{"formula": "TiAgCuFr2S4", "sg": "C222", "case": "under uniaxial strain of +2% in the [010] direction", "xc": "HSE06", "calculated lowest direct bandgap [eV]": 3.107}
{"formula": "CdCaAsCl", "sg": "R-3m", "xc": "B3LYP", "calculated lowest direct bandgap [eV]": 2.211}
{"formula": "NiCrF6", "sg": "R-3", "xc": "HSE06", "calculated lowest direct bandgap [eV]": 2.781, "largest single-site spin moment (m_max) [μB]": 1.816}
{"formula": "WMoSe3Te", "sg": "P3m1", "xc": "LDA", "calculated lowest direct bandgap [eV]": 0.764}
{"formula": "Ta2SrBa3O9", "sg": "P-3m1", "xc": "HISS", "calculated lowest direct bandgap [eV]": 5.928}
{"formula": "ScGaAl2O6", "sg": "R3m", "xc": "evGW@r2SCAN", "calculated lowest direct bandgap [eV]": 6.073}
{"formula": "SiO2 (silicon dioxide)", "sg": "I41/amd", "xc": "LC-ωPBE", "calculated lowest direct bandgap [eV]": 15.24, "observed": "SiO2 (P42/mnm): optical gap 8.75 eV (single crystal, 290 K, optical absorption threshold)"}
{"formula": "SnCu2Te3", "sg": "Imm2", "case": "under biaxial strain of +1.6% in the (001) plane, other dimensions fixed", "xc": "HSE06", "remark": "doubtful", "calculated lowest direct bandgap [eV]": 0.231}